Computed values

In the lab, AgCl (Fm-3m) shows a volume of 21.33 Å³/atom (diffraction).
Task: estimate the GFN1-xTB (tight binding) result for B1 AgCl (started as rocksalt).
Answer: cell volume per atom 21.7 Å3/atom

Task: estimate the PBEsol result for AlTiCe2O6 (P4/mmm, tetragonal).
Answer: cell volume per atom 11.2 Å3/atom